DFT results

Compound; Symmetry; System; expt.; Theory; Result
SnAl₂Sr₃O₉; P3̄m1, trigonal; Hᵢ⁰, 45 atoms/cell; -; DFT (PBEsol); density of states within about 0.4 eV of the Fermi level 0.517 states/eV per atom
PdSrBa₂(010) surface; Immm, orthorhombic; 12.1 Å thick; -; r2SCAN meta-GGA; density of states within about 0.2 eV of the Fermi level 0.915 states/eV per atom
MoTe₂; P6̄m2, hexagonal; freestanding sheet, layer count 4; MoTe2 (P63/mmc): electron affinity = 4.14 eV (film, 5.6 nm, UPS valence edge combined with the Tauc gap); rVV10; electron affinity 4.10 eV
In₄MgLiSr₆; C2/m, monoclinic; -; -; MACE-MPA-0 (machine-learned potential); "transverse speed of sound in a polycrystal 2.042 km/s; elastic Debye temperature 205.9 K"